Calculated properties

CoPtPdNi (Pmmm) was studied in DFT (LDA), where its magnetization M equals 0.84 μ_B/atom.
Fe2Co2NiPd (P3m1) (superlattice, 1/1 stacking) was studied in PW91, where its magnetization M equals 1.56 μ_B/atom.
Within DFT-PBEsol, hcp Co (P63/mmc) is found to have a magnetization M of 1.55 μ_B/atom. When Co (P63/mmc) is measured, the saturation moment per atom is 1.716 μB (saturation value at 0 K).
PtIrCo (P3m1) was studied in DFT-PBEsol (remark: not the ground state), where its magnetization M equals 0.61 μ_B/atom.
Within DFT-PBE, Al2MnNi (P4/mmm) is found to have a magnetization M of 0.54 μ_B/atom. Experiment gives Ni0.5Mn0.5Al (alloy, Pm-3m) a saturation moment per atom of 0.385 μB (4 K, vibrating sample magnetometry).
ErThAu2 (Pmma) (superlattice, 1/1 stacking) was studied in DFT-PBEsol, where its magnetization M equals 0.63 μ_B/atom.
Within r2SCAN+D3(BJ)-ATM, ErSc (P-6m2) is found to have a magnetization M of 1.98 μ_B/atom.
Within PBE+D3(BJ), a two-dimensional structure of VSSe (parallel bilayer, Se-on-S stacking) is found to have a magnetization M of 0.17 μ_B/atom.
CoRuO3 (R3c) was studied in DFT-r2SCAN (remark: not the ground state), where its magnetization M equals 1.00 μ_B/atom.
Hf2Zr2NbVN6 (P3m1) (superlattice, 1/1 stacking) was studied in DFT-HSE06 (remark: not the ground state), where its magnetization M equals 0.21 μ_B/atom.
CoPdPtNi2 (Pm) (superlattice, 1/1 stacking) was studied in DFT-PBEsol, where its magnetization M equals 0.72 μ_B/atom.
MnCdPI (P3m1) was studied in DFT-PBEsol, where its magnetization M equals 1.01 μ_B/atom.
Within SCAN, Co2NiPtGe2Si2 (Pmm2) (superlattice, 1/1 stacking) is found to have a magnetization M of 0.13 μ_B/atom.
Within BLYP, CrFeCN (P-6m2) (3 + 3 superlattice) is found to have a magnetization M of 0.73 μ_B/atom.
Within vdW-DF, a two-dimensional structure of VTeSe is found to have a magnetization M of 0.31 μ_B/atom.
A two-dimensional structure of MnBi2Te4 (parallel-stacked bilayer with Te directly above non-interfacial Te) was studied in vdW-DF-cx, where its magnetization M equals 0.71 μ_B/atom.
FeMoCo3Pt3 (P-4m2) (superlattice, 1/1 stacking) was studied in DFT-r2SCAN, where its magnetization M equals 1.05 μ_B/atom.
ScNbRuFe (P4mm) was studied in DFT-PBEsol, where its magnetization M equals 0.02 μ_B/atom.
TaCo3 (I4/mmm) was studied in DFT-PBE, where its magnetization M equals 0.51 μ_B/atom.